{"compound": "ordered Mg0.5Zn0.5O", "space_group": "Cmmm, No. 65", "system": "(010) facet, 15.4 Å thick layer", "method": "DFT-LDA", "average nearest-neighbor distance [Å]": 1.905, "extent of the slab's atomic coordinates along the surface normal [Å]": 14.51, "smallest interatomic separation [Å]": 1.873}
{"compound": "K2Y2S3O", "space_group": "Pm, No. 6", "method": "GGA-PBEsol", "remark": "doubtful", "electron effective mass [m_e]": 0.58}
{"compound": "A15 Ta3Au", "system": "Zn_Au, with 12.5% zinc", "method": "GGA-PBE", "density of states within about 0.4 eV of the Fermi energy [states/eV per atom]": 1.022}
{"compound": "Ti2CuAl intermetallic", "space_group": "P4/mmm, No. 123", "system": "neutral B_i, 32-atom simulation cell", "method": "GGA-PBEsol", "greatest distance moved by any host atom [Å]": 0.166}
{"compound": "FeNiHfTiO6", "space_group": "R3, No. 146", "method": "GGA-PBE", "remark": "doubtful: it includes the strain energy of another functional's geometry", "excess enthalpy over a mechanical mixture of R3 FeNiTi2O6 and R3 FeNiHf2O6 [meV atom⁻¹]": 34.25}
{"compound": "titanium vanadium germanide (TiVGe4)", "space_group": "F222, No. 22", "system": "neutral Ti_V, 36-atom supercell, referenced to the pure elements", "method": "r²SCAN+SOC", "remark": "doubtful: it includes the strain energy of another functional's geometry", "formation energy E_f [eV]": -0.95}
{"compound": "HgMg2SeTe2", "space_group": "Imm2, No. 44", "system": "(100) facet, 4.5 Å thick layer", "method": "GGA-PBE", "calculated minimum direct band gap [eV]": 1.909}
{"compound": "gallium aluminum oxide (GaAlO3)", "space_group": "R32, No. 155", "method": "revPBE", "calculated energy band gap [eV]": 3.71, "observed": "GaAlO3 (alloy, R-3c): band gap 6.45 eV (film, XPS energy-loss onset)"}
{"compound": "GeSi2N4", "space_group": "Pm", "system": "neutral Ge vacancy (site 2 of 2), 28-atom cell, from the pure elements", "method": "PET-OMat-S (machine-learned potential)", "formation energy E_f [eV]": 8.69}
{"compound": "rock-salt MgSe", "space_group": "Fm-3m", "method": "AM05", "largest normal-mode wavenumber at the simulation cell's Brillouin-zone center [cm^-1]": 236.2}
{"compound": "Ti2NbCN2", "space_group": "P3m1, No. 156", "system": "neutral v_Ti (next to 6 N), 24-atom supercell, referenced to the pure elements", "method": "LAK", "remark": "doubtful: it includes the strain energy of another functional's geometry", "formation energy E_f [eV]": 2.85}
{"compound": "CsCl-type ZrRu", "method": "BLYP", "density of states within about 0.4 eV of the Fermi energy [states/eV per atom]": 0.409}
{"compound": "ordered WS1.5Se0.5", "space_group": "Cm, No. 8", "system": "nanosheet, 2-layer-thick film", "method": "HSE06@PBE", "remark": "doubtful", "IP [eV]": 5.73}
{"compound": "GaAlN2", "space_group": "P3m1", "system": "(11-20) surface, 9.5 Å film", "method": "DFT-LDA", "IP [eV]": 6.14}
{"compound": "lithium zirconium molybdenum oxide (Li2ZrMoO6)", "space_group": "R-3, No. 148", "system": "(11-20) facet, 7.6 Å thick layer", "method": "vdW-DF2", "electron affinity (EA) [eV]": 5.03}
{"compound": "hafnium zirconium titanium oxide (HfZrTi2O8)", "space_group": "Imm2, No. 44", "system": "Ta_Ti (site 1 of 2), 1/6 substitution", "method": "r²SCAN+rVV10", "total magnetic moment per cell [Bohr magnetons]": 1, "maximum local spin moment [Bohr magnetons]": 0.279}
{"compound": "Pb3Ge2Si", "space_group": "P3m1, No. 156", "system": "(11-20) facet, 9.0 Å thick layer", "method": "PET-OMAD-S (machine-learned potential)", "surface formation energy [J/m²]": 0.63}
{"compound": "CoAgAl2 intermetallic", "space_group": "P4/mmm, No. 123", "system": "neutral v_Co, 32-atom simulation cell", "method": "GGA-PBEsol", "avg. 1NN radial relaxation around the defect (+ outward, − inward) [Å]": -0.066, "greatest distance moved by any host atom [Å]": 0.092}
{"compound": "Al2SeS", "space_group": "R3m", "system": "sheet, 1 layer", "method": "PBE+rVV10L", "electron affinity (EA) [eV]": 3.99}
{"compound": "Mg3ZnTe4", "space_group": "P-43m", "method": "PBE0", "calculated largest gap near EF [eV]": 3.506, "calculated HOMO-LUMO gap [eV]": 3.506}
{"compound": "MnFe5", "space_group": "P2/m", "system": "(100) surface, 7.2 Å film", "method": "GGA-PBEsol", "remark": "doubtful", "surface formation energy [J/m²]": 3.17}
{"compound": "ZrTiTa12", "space_group": "R-3", "method": "EAM (force field)", "bulk modulus K [GPa]": 177}
{"compound": "InGaMgO4", "space_group": "R3m", "method": "GGA-PBE", "lattice constant a [Å]": 3.384, "unit-cell edge length c [Å]": 25.58, "density [g cm⁻³]": 5.359, "average nearest-neighbor distance [Å]": 2.011, "smallest interatomic separation [Å]": 1.952}
{"compound": "CdSnTe3", "space_group": "R3m", "system": "(11-20) surface, 4.4 Å film", "method": "DFT-LDA", "remark": "doubtful: it includes the strain energy of another functional's geometry", "surface formation energy [J/m²]": 0.21}
{"compound": "wurtzite AlSb", "system": "(10-10) facet, 11.3 Å thick layer", "method": "GGA-PBEsol", "IP [eV]": 4.88, "observed": "AlSb (phase not stated): ionisation energy 5.22 eV (photothreshold)"}
{"compound": "In2Sb2Se3Te3", "space_group": "Cm, No. 8", "system": "nanosheet, 2-layer-thick film", "method": "PBE+D3", "IP [eV]": 5.36}
{"compound": "barium copper phosphide (BaCuP)", "space_group": "P6_3/mmc, No. 194", "system": "Zn_Cu, with 12.5% zinc", "method": "GGA-PBE", "density of states within about 0.4 eV of the Fermi energy [states/eV per atom]": 0.270}
{"compound": "Bi2InSbTe6", "system": "neutral v_Te (next to 4 Bi, 1 In and 1 Sb) in a sheet, 20-atom simulation cell", "method": "GGA-PBE", "remark": "doubtful", "workfunction [eV]": 4.53}
{"compound": "Zn2PCl", "space_group": "P3m1, No. 156", "method": "PBE+D3(BJ)", "V/N [Å³/atom]": 22.1}
{"compound": "ordered Ta0.5Nb0.5C", "space_group": "P4/mmm, No. 123", "method": "GGA-PBEsol", "E_form [eV atom⁻¹]": -0.66}
{"compound": "lanthanum scandium indium oxide (La2ScInO6)", "space_group": "P2_1/c, No. 14", "system": "(010) facet, 11.7 Å thick layer", "method": "B3LYP", "electron affinity (EA) [eV]": 2.20}
{"compound": "tantalum sulfide (TaS2)", "system": "neutral S_Ta in a sheet, 36-atom simulation cell", "method": "GGA-PBEsol", "density of states within about 0.4 eV of the Fermi energy [states/eV per atom]": 0.493}